Calculations on SrAgBiS3 in P21/m with GW (G0W0@r2SCAN) yield a theoretical band gap E_g of 1.88 eV.

With SG4, we obtain for ordered Ba0.5Sr0.5CdSb2 in No. 129 ((2+2) SL) a theoretical band gap E_g of 0.00 eV.

Calculations on Ga2SnBi2 in No. 139 with HSE06 yield a theoretical band gap E_g of 0.00 eV.

In the lab, MnTe (NiAs type, P63/mmc) shows a band gap of 1.27 eV. Calculations on MnTe in No. 225 with PBEsol+DMFT (remark: not the ground state) yield a theoretical band gap E_g of 0.00 eV.

With r²SCAN, we obtain for CdZn5Se3S3 in No. 146 ((2+2) SL) a theoretical band gap E_g of 1.81 eV.

Calculations on LaCoSiP in P4/nmm with HSE06 yield a theoretical band gap E_g of 0.00 eV.

Calculations on HfNb2 in No. 63 with HSE06 yield a theoretical band gap E_g of 0.00 eV.

With HSE06, we obtain for Ca2VO3 in No. 164 (remark: not the ground state) a theoretical band gap E_g of 2.12 eV.

Calculations on Ti4WRu3 in No. 123 with BLYP+SOC yield a theoretical band gap E_g of 0.00 eV.

Calculations on Ca2Ni3CuSiGe in P3m1 (1 + 1 superlattice) with HSE06 yield a theoretical band gap E_g of 0.00 eV.

With HSE06, we obtain for ScCoBC in No. 25 ((3+3) SL) a theoretical band gap E_g of 0.00 eV.

Calculations on CuC2N3 in No. 63 with M11 yield a theoretical band gap E_g of 8.85 eV.

Calculations on Mg3ZnSe2S2 in Cmm2 (1 + 1 superlattice) with evGW@r2SCAN yield a theoretical band gap E_g of 4.48 eV.

With HSE06, we obtain for WC-type RuC a theoretical band gap E_g of 0.00 eV.

With r²SCAN, we obtain for CrRu2ZnGa in P4/mmm (1 + 1 superlattice) a theoretical band gap E_g of 0.00 eV.

With DD-RSH-CAM, we obtain for Bi2VSbO8 in I-4 (1 + 1 superlattice) a theoretical band gap E_g of 4.18 eV.

Calculations on orthorhombic SiS2 with PBEsol+D3(BJ) yield a theoretical band gap E_g of 2.85 eV.

Calculations on VMo2 in P-3m1 with HSE06 yield a theoretical band gap E_g of 0.00 eV.

As measured, HfS2 (P-3m1) has a band gap of 2.0 eV (1T layered). With HSE06+D3, we obtain for 1T-HfS2 in No. 164 a theoretical band gap E_g of 1.97 eV.

Experimentally, CuInSe2 (I-42d) has a band gap of 1.04 eV (chalcopyrite, 300 K). Calculations on chalcopyrite CuInSe2 in No. 122 with HSE06 yield a theoretical band gap E_g of 0.77 eV.

Calculations on LaAgIn3 in No. 107 with LDA yield a theoretical band gap E_g of 0.00 eV.

With optB88-vdW, we obtain for Zr4CoIr in No. 97 a theoretical band gap E_g of 0.00 eV.

Calculations on SrZrN2 in No. 166 with r2SCAN+rVV10 yield a theoretical band gap E_g of 0.57 eV.

Calculations on ZrTaNbMoS8 in Pm (2 + 2 superlattice) with rev-vdW-DF2 yield a theoretical band gap E_g of 0.00 eV.